Calculations on Sn3SiO8 (space group Cmmm) with BLYP yield a volume per atom of 12 Å³/atom. Calculations on CV2 (space group No. 164) with vdW-DF-cx yield a volume per atom of 11 Å³/atom. As measured, CV2 (Pbcn) has a volume of 10.99 Å³/atom (diffraction). With r2SCAN+rVV10, we obtain for Ba4SnSiSe8 (space group Pm) a volume per atom of 31 Å³/atom. Calculations on Be2CdZn2S5 (space group No. 160) (at 12 GPa) with PET-OMAD-S (machine-learned potential) yield a volume per atom of 16 Å³/atom. Calculations on Mg3Ga2O6 (space group No. 160) (-2.4% biaxial strain in the (0001) plane) with PBEsol yield a volume per atom of 11 Å³/atom. Calculations on TiW (space group No. 74) with HSE06 yield a volume per atom of 16 Å³/atom. Calculations on La3Y2Ta2O12 (space group No. 8) with HSE06 yield a volume per atom of 15 Å³/atom. Calculations on ordered CaAuP0.5Sb0.5 (space group No. 156) (at 4 GPa) with WC yield a volume per atom of 21 Å³/atom. Calculations on V5Ga (space group No. 65) with r2SCAN yield a volume per atom of 13 Å³/atom. With vdW-DF-cx, we obtain for MgCu2GeTe4 (space group I-42m) (at 6 GPa) a volume per atom of 26 Å³/atom. With HSE06, we obtain for TiAl3-type Pd3In (space group No. 139) a volume per atom of 16 Å³/atom. With r2SCAN, we obtain for Hf4ZrRh (space group No. 123) a volume per atom of 21 Å³/atom. With PBEsol, we obtain for Nb2Pd2LiAg (space group No. 38) a volume per atom of 16 Å³/atom. Calculations on TiNbRu4Al2 (space group Pmm2) with PBEsol yield a volume per atom of 14 Å³/atom. With HSE06+D3(BJ), we obtain for Zr2SSe2Te (space group Pm) (+1.6% uniaxial strain along [001]) a volume per atom of 25 Å³/atom. Calculations on Pd (space group Fm-3m) with r2SCAN yield a volume per atom of 15 Å³/atom. As measured, Pd (Fm-3m) has a volume of 14.75 Å³/atom (diffraction). Calculations on BaSrBiF (space group P4/nmm) with PBEsol yield a volume per atom of 32 Å³/atom. Calculations on YRh (space group No. 11) with BLYP yield a volume per atom of 22 Å³/atom. In experiments on YRh (Pm-3m), the volume is 19.77 Å³/atom (diffraction). With MS-PBEl, we obtain for LiZnAsO4 (space group I-4) a volume per atom of 13 Å³/atom. With BLYP, we obtain for CoCu2In2 (space group No. 156) (at 8 GPa) a volume per atom of 16 Å³/atom. Calculations on SrSnSb2O8 (space group No. 12) with r2SCAN yield a volume per atom of 15 Å³/atom. Calculations on KRbAgRhF6 (space group F-43m) with WC yield a volume per atom of 16 Å³/atom. Calculations on MoS3 (molybdenum trisulfide) (space group No. 74) with PBEsol yield a volume per atom of 19 Å³/atom. Calculations on ordered MgS0.25Se0.75 (space group No. 221) (+1.6% uniaxial strain along [110]) with PET-OMAD-S (machine-learned potential) yield a volume per atom of 20 Å³/atom.